{"compound": "orthorhombic B4 In1 N3 P2", "space_group": "Imm2", "method": "GGA-PBEsol", "remark": "without LO-TO splitting", "highest Γ-point phonon frequency [1/cm]": 934}
{"compound": "hexagonal Mg1 O1", "space_group": "P6_3mc", "method": "r²SCAN", "remark": "without LO-TO splitting", "highest Γ-point phonon frequency [1/cm]": 707, "experimental value": "Mg1 O1 (rocksalt, Fm-3m): highest zone-centre phonon = 396 cm⁻¹ (single crystal, 300 K, infrared spectroscopic ellipsometry)"}
{"compound": "orthorhombic Si5 Sn1", "space_group": "Cmc2_1", "method": "GGA-PBEsol", "remark": "without LO-TO splitting", "highest Γ-point phonon frequency [1/cm]": 503}
{"compound": "monoclinic Al1 Na1 S2", "space_group": "C2", "method": "r²SCAN", "remark": "without LO-TO splitting", "highest Γ-point phonon frequency [1/cm]": 527}
{"compound": "trigonal O6 Pb1 Pt1 W1", "space_group": "P312", "method": "HSE", "remark": "without LO-TO splitting", "highest Γ-point phonon frequency [1/cm]": 784}
{"compound": "hexagonal Bi1 La1 Ni1", "space_group": "P6_3/mmc", "method": "optB88-vdW", "remark": "without LO-TO splitting", "highest Γ-point phonon frequency [1/cm]": 187}
{"compound": "rhombohedral Cl1 H6 I1 O2", "space_group": "R3m", "system": "-2% biaxial strain in the (0001) plane", "method": "HSE06+D3", "remark": "without LO-TO splitting", "highest Γ-point phonon frequency [1/cm]": 3100}
{"compound": "monoclinic K2 Li2 Se4 Zr1", "space_group": "C2/m", "method": "HSE12", "remark": "without LO-TO splitting", "highest Γ-point phonon frequency [1/cm]": 424}
{"compound": "HfZrS3Te", "space_group": "P3m1", "method": "HSE06+D3(BJ)", "remark": "without LO-TO splitting", "highest Γ-point phonon frequency [1/cm]": 352}
{"compound": "orthorhombic Hg2 S1 Se2 Zn1", "space_group": "Imm2", "system": "on the lattice of Cd2ZnSSe2", "method": "MACE-MPA-0 (machine-learned potential)", "remark": "without LO-TO splitting", "highest Γ-point phonon frequency [1/cm]": 242}
{"compound": "trigonal Al3 P4 Sb1", "space_group": "P3m1", "method": "SG4", "remark": "without LO-TO splitting", "highest Γ-point phonon frequency [1/cm]": 447}
{"compound": "trigonal Al1 Ga5 P3 Sb3", "space_group": "P3m1", "method": "r²SCAN", "remark": "without LO-TO splitting", "highest Γ-point phonon frequency [1/cm]": 434}
{"compound": "V2Zn5In", "space_group": "C222", "method": "r²SCAN", "remark": "without LO-TO splitting", "highest Γ-point phonon frequency [1/cm]": 243}
{"compound": "rhombohedral Cd4 Hg1 S1 Te4", "space_group": "R3m", "system": "+1.6% biaxial strain in the (0001) plane", "method": "MACE-MPA-0 (machine-learned potential)", "remark": "without LO-TO splitting", "highest Γ-point phonon frequency [1/cm]": 244}
{"compound": "CaAs2", "space_group": "P21/m", "method": "LDA", "remark": "without LO-TO splitting", "highest Γ-point phonon frequency [1/cm]": 245}
{"compound": "hexagonal Cr1 Ge2", "space_group": "P6_222", "method": "HSE", "remark": "without LO-TO splitting", "highest Γ-point phonon frequency [1/cm]": 314}
{"compound": "tetragonal F1 Tl1", "space_group": "P4/nmm", "system": "at 2 GPa", "method": "r2SCAN+rVV10", "remark": "without LO-TO splitting", "highest Γ-point phonon frequency [1/cm]": 244}
{"compound": "rock-salt InN", "space_group": "Fm-3m", "system": "-2.4% biaxial strain in the (110) plane", "method": "GFN1-xTB (tight binding)", "remark": "without LO-TO splitting", "highest Γ-point phonon frequency [1/cm]": 307, "experimental value": "InN (F-43m): highest zone-centre phonon = 457 cm⁻¹ (film, Raman scattering)"}
{"compound": "trigonal Al2 Co1 Cu1 Ni1", "space_group": "P3m1", "system": "+4.5% shear strain between [0001] and [1-100]", "method": "GGA-PBEsol", "remark": "without LO-TO splitting", "highest Γ-point phonon frequency [1/cm]": 414}
{"compound": "cubic C1 Hf3 Zr1", "space_group": "Pm-3m", "method": "LDA", "remark": "without LO-TO splitting", "highest Γ-point phonon frequency [1/cm]": 523}
{"compound": "tetragonal C2 Ge1 Sn1 Ta2", "space_group": "I-4m2", "method": "HSE", "remark": "without LO-TO splitting", "highest Γ-point phonon frequency [1/cm]": 700}
{"compound": "cubic Cs2 Cu1 F6 K1", "space_group": "Fm-3m", "system": "-1.6% biaxial strain in the (111) plane", "method": "HSE12", "remark": "without LO-TO splitting", "highest Γ-point phonon frequency [1/cm]": 514}
{"compound": "cubic In1 P1 Sn1", "space_group": "F-43m", "method": "PBEsol+D3(BJ)", "remark": "doubtful; without LO-TO splitting", "highest Γ-point phonon frequency [1/cm]": 110}
{"compound": "trigonal Au1 Ba2", "space_group": "P-3m1", "system": "+4.5% shear strain between [11-20] and [0001]", "method": "HSE", "remark": "without LO-TO splitting", "highest Γ-point phonon frequency [1/cm]": 82}